crystal	symmetry	system	method	remark	result	measured
barium titanium tin oxide Ba2TiSnO6	P4/mmm	-1.2% strain applied along the [001] axis	r2SCAN	doubtful	mean electron effective mass 0.73 electron masses	-
mercury copper arsenide HgCuAs	P4/nmm	at 1.5 gigapascals	vdW-DF-C09	-	calculated band gap 0.0 eV	-
chalcopyrite CuGaSe2	I-42d	-	PBEsol	-	density 5.567 g/cm³; mean distance to the nearest neighbour 2.402 Å; lattice constant a 5.590 Å; lattice constant c 11.12 Å; mean distance from the Ga site to its 4 nearest neighbours 2.445 Å	density = 5.56 g/cm³ (chalcopyrite), a = 5.618 Å
PbCoF4	I4/mcm	-	PBE+U	-	formation energy -2.5 eV per atom	-
BiNbS2Se2	-	sheet, +4.5% biaxial strain in its plane	HSE06@PBE	doubtful	electron affinity 4.5 eV	-
ordered Zr0.5Ti0.5Se2	P2_1	-	r²SCANh	-	calculated band gap 0.8 eV	-
magnesium cadmium zinc selenide MgCd2ZnSe4	Pmmm	at 3 gigapascals	LDA (VWN)	-	calculated band gap 0.0 eV	-
yttrium aluminum oxide YAlO3	R-3c	-	PBEsol	-	lattice constant a 5.257 Å; lattice constant c 12.60 Å; density 5.417 g/cm³; mean distance to the nearest neighbour 1.956 Å; shortest distance from O to its first shell of neighbours 1.888 Å; longest distance from O to its first shell of neighbours 1.888 Å	YAlO3 (perovskite, Pnma): density = 5.37 g/cm³ (single crystal)